r2SCAN+rVV10 run on RbFeBr3 (P63/mmc) finished: volume per atom = 29.1 Å³/atom
r2SCAN run on hexagonal Zr2Al3C4 (P63/mmc) finished: density = 4.79 g/cm3, formation energy ΔEcp relative to the most competing phases = -8 meV per atom, atomization energy per atom = 6.45 eV per atom, Fermi-level density of states = 0.10 per eV per atom [experiment: Zr2Al3C4 (P63mc): density 4.73 g/cm³ (ceramic)]
r2SCAN+U run on orthorhombic Fe4O3F5 (Cmcm) finished: volume per atom = 11.3 Å³/atom
PBE run on cubic KRhPb3 (Pm-3m) finished: ΔEf = 0.07 eV per atom
PBE run on cubic GdNi (Pm-3m) finished: maximum local magnetic moment = 6.97 μ_B, magnetization = 0.00 T, magnitude of the spin polarization at the Fermi level = 0.0 %, min(E_non-FM) − EFM = -4.4 meV per magnetic atom [experiment: GdNi (orthorhombic CrB type, Cmcm): saturation moment per atom 3.6 μB (earlier magnetization measurement)]
r2SCAN run on tetragonal Fe2IrPd (I4/mmm) finished: ΔEf = -0.12 eV per atom
r2SCANh run on monoclinic ordered In0.25Al0.75P (P21) finished: calculated min. direct gap = 2.64 eV, density = 3.07 g/cm3, formation energy ΔEcp relative to the most competing phases = 10 meV per atom
r2SCAN run on hexagonal VC (P63/mmc) finished: density = 5.79 g/cm3, formation energy ΔEcp relative to the most competing phases = 74 meV per atom, atomization energy per atom = 6.68 eV per atom, Fermi-level density of states = 0.29 per eV per atom [experiment: VC (Fm-3m): density 5.77 g/cm³ (specific gravity); VC (cubic, Fm-3m): cohesive energy 6.9 eV per atom (atomization energy from thermochemical data at 298 K)]
r2SCAN run on monoclinic Na2TiSbO5F (Pc) finished: compression modulus = 133 GPa
r2SCAN+rVV10 run on tetragonal SrLa2Se4 (I-42d) finished: ΔEf = -2.38 eV per atom
r2SCAN+rVV10 run on monoclinic Ag5Fe3Al2S10 (Pm) finished: ΔEf = -0.59 eV per atom
r2SCAN run on hexagonal Ca3Ni11B4 (P6/mmm) finished: density = 6.33 g/cm3, formation energy ΔEcp relative to the most competing phases = 20 meV per atom, atomization energy per atom = 4.87 eV per atom, Fermi-level density of states = 0.46 per eV per atom
r2SCAN run on orthorhombic Pb2HfF8 (Pnma) finished: volume per atom = 13.8 Å³/atom
PBE run on orthorhombic AgBaYTe3 (Cmcm) finished: density = 6.04 g/cm3, formation energy ΔEcp relative to the most competing phases = -28 meV per atom, atomization energy per atom = 3.92 eV per atom
r2SCAN run on Y2C2Te (C2/m) finished: density = 5.48 g/cm3, formation energy ΔEcp relative to the most competing phases = -38 meV per atom, atomization energy per atom = 6.08 eV per atom, Fermi-level density of states = 0.35 per eV per atom
HSE06 run on M'-EuTaO4 finished: HSE06 band gap = 3.50 eV
r2SCAN run on triclinic Rb3Na2Gd5O10 (P-1) finished: ΔEf = -2.85 eV per atom
PBE run on hexagonal CoB2 (P6/mmm) finished: net magnetic moment μ = 0.00 Bohr magnetons per atom
PBE run on rutile GeO2 finished: density = 5.94 g/cm3, formation energy ΔEcp relative to the most competing phases = 10 meV per atom, atomization energy per atom = 4.91 eV per atom [experiment: density 6.239 g/cm³ (tetragonal, 298 K), cohesive energy 340.9 kcal/mol, or 4.928 eV per atom (rutile)]
r2SCAN+rVV10 run on hexagonal ordered K0.5Na0.5Po (P63/mmc) finished: net magnetic moment μ = 0.00 Bohr magnetons per atom
PBE+U run on KCoFe3O7 (P3) finished: volume per atom = 13.4 Å³/atom
r2SCAN run on hexagonal Be2ZrN2 (P63/mmc) finished: density = 5.29 g/cm3, formation energy ΔEcp relative to the most competing phases = 145 meV per atom, atomization energy per atom = 5.83 eV per atom
r2SCAN run on Ba2Sr2Mn2Fe2O9 (P4/mmm) finished: maximum local magnetic moment = 3.61 μ_B, magnetization = 0.00 T, min(E_non-FM) − EFM = -13 meV per magnetic atom
r2SCAN run on trigonal Hf2Ti3Os (P3112) finished: calculated band gap = 0.00 eV